DFT results

IrAgZn4 in C2/m / r2SCAN / shear modulus G 36.9 GPa / elastic modulus 101 GPa / Poisson's ratio ν 0.37 / D_calc 10.8 g/cm^3 / bulk modulus of elasticity 125 GPa / universal elastic anisotropy (A_U) 4.4
Mg3CuGa3 in C2/m / r2SCAN / shear modulus G 28.5 GPa / elastic modulus 74.5 GPa / Poisson's ratio ν 0.31 / D_calc 4.50 g/cm^3 / bulk modulus of elasticity 63.4 GPa / universal elastic anisotropy (A_U) 0.30
CaLaGa3 in Cmcm / r2SCAN / shear modulus G 42.1 GPa / elastic modulus 101 GPa / Poisson's ratio ν 0.20 / D_calc 5.17 g/cm^3 / bulk modulus of elasticity 55.9 GPa / universal elastic anisotropy (A_U) 0.15
Ba3LaYS6 in R-3c / r2SCAN+rVV10 / shear modulus G 29.7 GPa / elastic modulus 74.4 GPa / Poisson's ratio ν 0.25 / D_calc 4.43 g/cm^3 / bulk modulus of elasticity 50.0 GPa / universal elastic anisotropy (A_U) 0.27
δ-ZnAu2(CN)4 / r2SCAN / shear modulus G 7.1 GPa / elastic modulus 19.2 GPa / Poisson's ratio ν 0.35 / D_calc 4.52 g/cm^3 / bulk modulus of elasticity 5.7 GPa / universal elastic anisotropy (A_U) 18; vs measured: ZnAu2(CN)4 (alpha polymorph, hexagonal, quartz-like, P6222): bulk modulus = 16.7 GPa (298 K, variable-pressure crystallography)
ScIr2In in P4/mmm / r2SCAN / shear modulus G 73.9 GPa / elastic modulus 196 GPa / Poisson's ratio ν 0.33 / D_calc 13.7 g/cm^3 / bulk modulus of elasticity 191 GPa / universal elastic anisotropy (A_U) 1.2
Ca2Ni7AlP3 in I-4m2 / r2SCAN / shear modulus G 61.7 GPa / elastic modulus 162 GPa / Poisson's ratio ν 0.31 / D_calc 5.70 g/cm^3 / bulk modulus of elasticity 141 GPa / universal elastic anisotropy (A_U) 0.75
As16Te3 in R-3m / r2SCAN+rVV10 / shear modulus G 25.0 GPa / elastic modulus 62.4 GPa / Poisson's ratio ν 0.25 / D_calc 5.89 g/cm^3 / bulk modulus of elasticity 31.6 GPa / universal elastic anisotropy (A_U) 3.4
SrLa3Al8 in P3m1 / r2SCAN / shear modulus G 40.6 GPa / elastic modulus 101 GPa / Poisson's ratio ν 0.24 / D_calc 4.39 g/cm^3 / bulk modulus of elasticity 64.4 GPa / universal elastic anisotropy (A_U) 0.19
KAuI3 in P21/c / r2SCAN+rVV10 / shear modulus G 6.4 GPa / elastic modulus 16.6 GPa / Poisson's ratio ν 0.30 / D_calc 5.43 g/cm^3 / bulk modulus of elasticity 14.1 GPa / universal elastic anisotropy (A_U) 1.9
CaLaCuSi3 in Fmmm / r2SCAN / shear modulus G 60.5 GPa / elastic modulus 146 GPa / Poisson's ratio ν 0.21 / D_calc 4.32 g/cm^3 / bulk modulus of elasticity 80.9 GPa / universal elastic anisotropy (A_U) 0.21
Li5La5Si4N12 in P-4b2 / r2SCAN / shear modulus G 77.0 GPa / elastic modulus 195 GPa / Poisson's ratio ν 0.26 / D_calc 4.92 g/cm^3 / bulk modulus of elasticity 137 GPa / universal elastic anisotropy (A_U) 0.03
B2 TiTc / r2SCAN / shear modulus G 72.8 GPa / elastic modulus 196 GPa / Poisson's ratio ν 0.35 / D_calc 8.20 g/cm^3 / bulk modulus of elasticity 217 GPa / universal elastic anisotropy (A_U) 0.66
Ti3WC4 in I4/mmm / r2SCAN / shear modulus G 226 GPa / elastic modulus 542 GPa / Poisson's ratio ν 0.20 / D_calc 7.71 g/cm^3 / bulk modulus of elasticity 301 GPa / universal elastic anisotropy (A_U) 0.05
YZn13 in Fm-3c / r2SCAN / shear modulus G 42.9 GPa / elastic modulus 112 GPa / Poisson's ratio ν 0.31 / D_calc 7.29 g/cm^3 / bulk modulus of elasticity 96.2 GPa / universal elastic anisotropy (A_U) 0.27
Ba2CoNbO6 in I4/mmm / r2SCAN+U / shear modulus G 87.3 GPa / elastic modulus 219 GPa / Poisson's ratio ν 0.25 / D_calc 6.51 g/cm^3 / bulk modulus of elasticity 143 GPa / universal elastic anisotropy (A_U) 0.24